Measurements on unstrained Au2Pb (Fd-3m) find a volume of 20.75 Å³/atom (diffraction). With r²SCAN, we obtain for Au2Pb (Fd-3m) (+1.6% biaxial strain in the (001) plane) (remark: doubtful: the k-mesh, or the interpolation on it, may be too coarse) a mean atomic volume of 22.0 A^3/atom. Experimentally, MnTe (P63/mmc) has a volume of 24.89 Å³/atom (diffraction). Calculations on MnTe (Fm-3m) with GGA-PBE (remark: not the ground state) yield a mean atomic volume of 23.3 A^3/atom.